First-principles data

SrPd₂As₂ (space group I4/mmm) was studied in r²SCAN, where its electron-phonon coupling strength equals 0.63, its proportion of the total e-ph coupling strength λ carried by the three lowest-lying branches equals 57 %, its superconducting critical temperature Tc equals 1.5 K, its superconducting critical temperature Tc (anisotropic calculation) equals 1.9 K, its Tc (McMillan) equals 1.7 K and its Allen-Dynes superconducting critical temperature equals 1.8 K. In the lab, it shows an electron–phonon coupling constant of 0.443 (by McMillan's formula, inverted McMillan formula from Tc and the Debye temperature) and a superconducting temperature of 0.92 K (from the jump in heat capacity, on a single crystal).

Within r2SCAN+rVV10, CuScTe2 (space group C2/m) (at 300 K) is found to have a cubic anharmonic force as a percentage of the harmonic force at classical thermal displacements of 23, a four-phonon scattering as a percentage of all scattering of heat-carrying phonons of 20 and a coherences' conductivity κC as a percentage of total lattice thermal conductivity of 6.

Within r2SCAN + SOC, SrAgSF (space group P4/nmm) is found to have an intrinsic conductivity per unit relaxation time (σ/τ) at T = 900 K of 0.00024 ×10¹⁸ per Ω m s.

ordered In₀.₂₅Al₀.₇₅P (space group P-43m) was studied in r²SCAN, where its mean on-site force constant Φii of In equals 162 N/m, its mean on-site force constant Φii of Al equals 171 N/m and its mean on-site force constant Φii of P equals 190 N/m.